Simulation summary

When NiSnF6·6H2O (R-3, rhombohedral) is calculated with HSE06 hybrid DFT, the theoretical band gap is 5.35 eV. When C15H17N5O (P-1, triclinic) is calculated with r2SCAN+rVV10 shifted to the HSE06 gap, the refractive index at long wavelengths is 1.87, the electronic permittivity is 3.51, the refractive index at 589 nm is 2.01, the birefringence at long wavelengths is 0.613, the birefringence at 589 nm is 0.897 and the onset of direct absorption at 1 per μm is 3.00 eV. When ScZrNi2Sb2 (I-42d, tetragonal) is calculated with r2SCAN meta-GGA, the interband ε2 (3 eV) is 16 and the interband ε2 (5 eV) is 15. When CsZn4Sb3O12 (R3) is calculated with r2SCAN meta-GGA, the electrons per atom (filled shells, Sb 5p) is 1.1, the band centre from the valence band top (filled shells, Sb 5p) is -4.60 eV, the electrons per atom (filled shells, O 2p) is 5.2 and the band centre from the valence band top (filled shells, O 2p) is -2.44 eV. We ran r2SCAN meta-GGA on indium β-alumina (InAl11O17) and found that its mean Bader basin volume (In) is 29.8 Å³, its mean Bader basin volume (Al) is 3.3 Å³ and its mean Bader basin volume (O) is 14.1 Å³. We ran r2SCAN+rVV10 on C16H18CuN4O12 (P-1, triclinic) and found that its net magnetic moment is 0.02 μB per atom. When YMgCo2Ge2 (P-3m1, trigonal) is calculated with r2SCAN meta-GGA, the states at the Fermi level per eV per atom of its element (Y 4d) is 0.57, the states at the Fermi level per eV per atom of its element (Co 3d) is 0.76, the states at the Fermi level per eV per atom of its element (Ge 4s) is 0.017 and the states at the Fermi level per eV per atom of its element (Ge 4p) is 0.31. When Al2CO (P-4m2, tetragonal) is calculated with r2SCAN meta-GGA, the hole mass (in the ab plane) is 0.52 m_e and the hole mass (along c) is 7.2 m_e. When KMgGaF6 (Imma, orthorhombic) is calculated with r2SCAN with spin–orbit coupling, the r2SCAN gap with the coupling is 6.54 eV. We ran r2SCAN+rVV10 on Eu2Ge2Se5 (P21/c) and found that its largest spin moment within a sphere is 6.85 μB, its mean spin splitting in the top 1 eV of filled states is 0.001 eV, its mean spin splitting in the bottom 1 eV of empty states is 0.010 eV and its best other order less best altermagnet is 0.6 meV per magnetic atom. As measured, it has an ordered moment of 7 μB (for Eu, 2.2 K, saturation magnetisation at 5.5 T). When Ba2CeMg2Bi4 (C2/m, monoclinic) is calculated with r2SCAN+rVV10, the mean Bader basin volume (Ba) is 30.3 Å³, the mean Bader basin volume (Ce) is 24.5 Å³, the mean Bader basin volume (Mg) is 8.3 Å³ and the mean Bader basin volume (Bi) is 52.5 Å³. When ReO3-type CaHfF6 is calculated with r2SCAN meta-GGA, the bulk over shear modulus is 2.51, the longitudinal sound speed is 5.15 km/s, the transverse sound speed is 2.62 km/s, the mean sound speed is 2.94 km/s, the Debye temperature is 327 K and the minimum lattice thermal conductivity is 0.81 W/(m K). When Ba6AuP3 (P21/m) is calculated with r2SCAN+rVV10, the electron density of states mass is 1.2 m_e, the effective density of conduction states at 300 K is 3.3e+19 per cm³, the distance to the next conduction band is 0.00 eV, the hole mass is 1.3 m_e, the hole density of states mass is 3.5 m_e and the effective density of valence states at 300 K is 1.7e+20 per cm³. When Na2BSO4F3 (P-1) is calculated with r2SCAN meta-GGA, the electrons per atom (filled shells, B 2p) is 0.9, the band centre from the valence band top (filled shells, B 2p) is -6.34 eV, the electrons per atom (filled shells, S 3p) is 1.3, the band centre from the valence band top (filled shells, S 3p) is -5.89 eV, the electrons per atom (filled shells, O 2p) is 4.9 and the band centre from the valence band top (filled shells, O 2p) is -2.65 eV. When Ag3Au4Ga (I4/mmm, tetragonal) is calculated with r2SCAN meta-GGA, the absorption of a small sphere in water (400 to 700 nm) is 26 μm²/μm³ and the absorption of a small sphere in water (700 to 1350 nm) is 1.5 μm²/μm³. We ran r2SCAN meta-GGA on K3Ag(SO4)2 (P-3m1, trigonal) and found that its nearest neighbours (S–O) is 1.46 Å, its nearest neighbours (Ag–O) is 2.45 Å and its nearest neighbours (K–O) is 2.60 Å. We ran r2SCAN meta-GGA on PtInF7 (P21/c, monoclinic) and found that its nearest neighbours (Pt–F) is 1.93 Å and its nearest neighbours (In–F) is 2.08 Å. When C9H6F3NOS (P21, monoclinic) is calculated with r2SCAN+rVV10, the electron density of states mass is 9.7 m_e, the effective density of conduction states at 300 K is 7.6e+20 per cm³, the distance to the next conduction band is 0.00 eV, the hole mass is 3.3 m_e, the hole density of states mass is 7.6 m_e and the effective density of valence states at 300 K is 5.2e+20 per cm³. We ran r2SCAN meta-GGA on LaCoAl6 (P4/mmm) and found that its nearest neighbours (Co–Al) is 2.47 Å, its nearest neighbours (Al–Al) is 2.51 Å and its nearest neighbours (La–Al) is 3.23 Å. We ran r2SCAN+rVV10 on K2CaInSb2 (Ibam, orthorhombic) and found that its states at Fermi level with spin-orbit coupling is 0.22 per eV per atom. When Ba2SrPd4Bi3 (P-4m2) is calculated with r2SCAN+rVV10, the absorption of a small sphere in water (400 to 700 nm) is 19 μm²/μm³ and the absorption of a small sphere in water (700 to 1350 nm) is 7.3 μm²/μm³. We ran r2SCAN+rVV10 shifted to the HSE06 gap on C22H24O6S2 (P-1) and found that its onset of direct absorption at 1 per μm is 4.49 eV, its theoretical onset above band gap is 0.06 eV, its onset of direct absorption at 10 per μm is 4.98 eV, its direct absorption at 589 nm is 0.00 per μm and its efficiency of an ideal solar cell 0.5 μm thick by direct absorption is 0.0 %. We ran r2SCAN+rVV10 on C15H14O5S (P-1) and found that its hole mass (at 2° from b) is 25 m_e and its hole mass (at 17° from a) is 34 m_e. When Sr4PtN (C2/c, monoclinic) is calculated with r2SCAN meta-GGA, the reflectance (450 nm) is 27 %, the reflectance (550 nm) is 29 %, the reflectance (633 nm) is 32 % and the reflectance (650 nm) is 34 %. When Cs3P7 (P41, tetragonal) is calculated with r2SCAN+rVV10, the mean Bader basin volume (Cs) is 40.5 Å³ and the mean Bader basin volume (P) is 29.5 Å³. We ran r2SCAN meta-GGA on Ca2InSn (P21/m, monoclinic) and found that its elastic constant (C44) is 33.7 GPa, its elastic constant (C55) is 20.3 GPa, its elastic constant (C66) is 31.0 GPa, its elastic constant (C15) is -10.6 GPa, its elastic constant (C25) is 0.5 GPa and its elastic constant (C35) is 2.5 GPa. When Pd2PtB (Imm2) is calculated with r2SCAN meta-GGA, the quadrupole coupling size (B) is 0.516 MHz and the highest NQR line (B) is 0.270 MHz. We ran r2SCAN meta-GGA on La2PtSn (Amm2, orthorhombic) and found that its resistivity times mean free path along worst axis is 89.2 ×10⁻¹⁶ Ω m². We ran r2SCAN meta-GGA on ZrPtAuIn (F-43m, cubic) and found that its permittivity at 633 nm (ε1) is -1.1 and its permittivity at 633 nm (ε2) is 16. We ran r2SCAN meta-GGA on Pd7SnSb2Te2 (I4/mmm, tetragonal) and found that its field gradient Vzz (Sn) is 1.66 ×10²¹ V/m², its field gradient's asymmetry (Sn) is 0.00, its field gradient Vzz (Sb) is -18.9 ×10²¹ V/m², its field gradient's asymmetry (Sb) is 0.00, its quadrupole coupling size (Sb) is 248 MHz and its highest NQR line (Sb) is 74.5 MHz. When Fr2RbCoF6 (Immm, orthorhombic) is calculated with r2SCAN+U, the electrons per atom (filled shells, Rb 4p) is 6.0, the band centre from the valence band top (filled shells, Rb 4p) is -7.90 eV, the electrons per atom (filled shells, Co 3d) is 6.6, the band centre from the valence band top (filled shells, Co 3d) is -4.24 eV, the electrons per atom (filled shells, F 2p) is 5.7 and the band centre from the valence band top (filled shells, F 2p) is -1.82 eV. We ran r2SCAN meta-GGA on Mg3ZnO4 (P4/mmm, tetragonal) and found that its elastic constant (C11) is 343 GPa, its elastic constant (C12) is 63.0 GPa, its elastic constant (C13) is 112 GPa, its elastic constant (C33) is 299 GPa, its elastic constant (C44) is 138 GPa and its elastic constant (C66) is 91.7 GPa.